Formula  Space group  System  Method  Result  lab value
ScAsTe<sub>3</sub>  C2/m  (201)-oriented surface  r²SCAN+rVV10  surface energy 0.24 J/m²  -
LiHoMgWN4  Pna21  -  r²SCAN, for one domain at 0 K  size of the longitudinal piezoelectric coefficient d along c 136.1 pC/N  -
Ti<sub>5</sub>N<sub>6</sub>  C2/m  -  r2SCAN  bulk modulus 254 GPa  -
Ti2Nb3Cu2  I4/mmm  -  r2SCAN  density 7.50 g/cm³; energy above competing phases 25 meV/atom; cohesive energy 5.26 eV/atom; states at Fermi level 0.97 per eV per atom  -
ZrRhSn  F-43m  -  r2SCAN  phonon-limited resistivity at 300 K along the best direction in r2SCAN 108.01 μΩ cm; ratio of the highest to the lowest resistivity by direction in r2SCAN 1.00; phonon-limited resistivity at 77 K by Ziman's formula in r2SCAN 19.72 μΩ cm; rise of the phonon-limited resistivity with temperature at 300 K in r2SCAN 0.352 % per K; Drude lifetime of the electrons at 300 K in r2SCAN 3.4 fs; plasma energy in r2SCAN 3.63 eV  -
CdGa2SnP4  P-42m  (001) surface  r2SCAN  surface energy 0.94 J/m²  -
ZrH<sub>3</sub>  Pm-3n  -  r2SCAN  volume 7.1 Å³ per atom  -
In5As3P2  Imm2  -  a photodiode's simulation (drift-diffusion, with HSE06's gap and carriers and r²SCAN+rVV10's spectrum)  photodiode bandwidth 35.95 GHz; bandwidth-efficiency product 35.87 GHz; saturation current density 4452.6 A/cm²; quantum efficiency at 850 nm 100 %  -
PtSiS  P2<sub>1</sub>3  start: r²SCAN  G₀W₀@r²SCAN  least direct gap by G0W0 from r2SCAN 2.24 eV; excess of the least direct gap over the band gap by G0W0 from r2SCAN 0.24 eV  -
Nd<sub>7</sub>Mn<sub>9</sub>O<sub>28</sub>  Pm  -  r2SCAN  shear modulus 101 GPa; Young's modulus 257 GPa  -
LaInSn<sub>3</sub>Se<sub>5</sub>  R3m  -  r2SCAN  density 5.63 g/cm³; energy above competing phases 98 meV/atom; cohesive energy 3.72 eV/atom  -
ScS  P6<sub>3</sub>/mmc  (20-21)-oriented surface  r2SCAN  surface energy 1.10 J/m²  -
stannite Cu<sub>2</sub>HgSiTe<sub>4</sub>  -  -  Boltzmann equation in r²SCAN+rVV10  share of the lattice thermal conductivity that is tunnelling between modes at 300 K by the Boltzmann equation in r2SCAN 3.21 %; ratio of the best direction's lattice thermal conductivity to the worst's at 300 K by the Boltzmann equation in r2SCAN 1.27; lattice thermal conductivity in its worst direction at 300 K by the Boltzmann equation in r2SCAN 2.21 W/(m K); mean width of the phonons, as a share of their frequency, at 300 K by the Boltzmann equation in r2SCAN 2.16 %; mean lattice thermal conductivity at 300 K by the Boltzmann equation in r2SCAN 2.61 W/(m K)  -
Mg<sub>4</sub>Se<sub>3</sub>S  P6<sub>3</sub>/mmc  -  r²SCAN+rVV10  magnetic moment 0.00 μB per atom  -
Cs<sub>3</sub>VTe<sub>4</sub>  Cmc2<sub>1</sub>  -  r²SCAN+rVV10  formation energy -0.94 eV per atom  -
Cs2Sc(HPO3)2F  P-3m1  -  r²SCAN, of the electrons alone, at long wavelengths  birefringence 0.047; refractive index 1.603  -
ZrSn<sub>2</sub>O<sub>6</sub>  Pbcn  (010)-oriented surface  r2SCAN  surface energy 1.51 J/m²  -
MgCd2As2  P-3m1  -  r²SCAN+rVV10  bulk modulus 62 GPa  -
Mo2TcGe  P42/mmc  -  PBEsol  formation energy -0.13 eV per atom  -
CaLu<sub>2</sub>O<sub>4</sub>  Fd-3m  -  r²SCAN0  electronic permittivity 3.24; lowest optical vibration at Γ 76 cm⁻¹; highest vibration at Γ, with the longitudinal shift 604 cm⁻¹  -
Zn3Be2S5  P21  (10-1) surface  r2SCAN  surface energy 0.51 J/m²  -
BaSiO<sub>3</sub>  P2<sub>1</sub>2<sub>1</sub>2<sub>1</sub>  -  r²SCAN0  formation energy -3.29 eV per atom  formation enthalpy = -1623.6 kJ/mol (298 K)
LiLa3Y3Al3Se14  P1  (001) surface  r²SCAN+rVV10  surface energy 0.76 J/m²  -
TiAu<sub>4</sub>  I4/m  -  r2SCAN  shear modulus 44 GPa; Young's modulus 120 GPa  -
InGeS  P3m1  -  r²SCAN+rVV10  volume 26.2 Å³ per atom  -
HgZnTe<sub>2</sub>  I-42d  -  r2SCAN  density 6.82 g/cm³; energy above competing phases 5 meV/atom; cohesive energy 1.99 eV/atom  -
monoclinic GaAlO<sub>3</sub>  -  -  HSE06  theoretical least direct gap 5.22 eV; density 4.89 g/cm³; energy above competing phases 1 meV/atom  GaAlO3 (alloy, R-3c): band gap = 6.45 eV (film, XPS energy-loss onset)
Ac<sub>4</sub>AsS<sub>3</sub>  C2/m  -  r2SCAN  shear modulus 39 GPa; Young's modulus 99 GPa  -
CsRb<sub>5</sub>BaSi<sub>8</sub>O<sub>20</sub>  P1  -  r2SCAN  theoretical band gap 4.89 eV  -
Ba<sub>3</sub>BO<sub>4</sub>F  I4/mcm  -  HSE06  theoretical least direct gap 5.06 eV  -
3C-SiC  -  -  HSE06  complexity factor of the holes in HSE06 8.5; hole mass in HSE06, in the lightest direction 0.68 mₑ; hole mass in HSE06, in the heaviest direction 0.68 mₑ; least vertical distance from the holes' band to the next, near its edge, in HSE06 0.00 eV; assured complexity factor of the holes in HSE06 8.5; assured density-of-states mass of the holes in HSE06 2.84 mₑ  -
Ta<sub>8</sub>W  P-31m  -  r2SCAN  density 16.94 g/cm³; energy above competing phases 18 meV/atom; cohesive energy 7.97 eV/atom; states at Fermi level 1.09 per eV per atom  -